Within PET-OMat-S (machine-learned potential), the Hf-V-Mn compound HfVMn (Imma) (-2% strain applied along the [001] axis) is found to have a volume per atom of 15 Å3/atom.
Within PET-MAD-S 1.6 (machine-learned potential), hafnium zirconium oxide (Hf3ZrO8) (P-4m2) ((100)-plane biaxial strain: +2%) is found to have a volume per atom of 11 Å3/atom.
S (sulfur) (Pbam) was studied in DFT-LDA, where its volume per atom equals 19 Å3/atom. When S (Fddd) is measured, the volume is 25.78 Å³/atom (diffraction).
zinc cadmium vanadium oxide (ZnCdV2O7) (C2) (C2 configuration, 100% heteroatomic pairs) was studied in GGA-PBEsol, where its volume per atom equals 13 Å3/atom.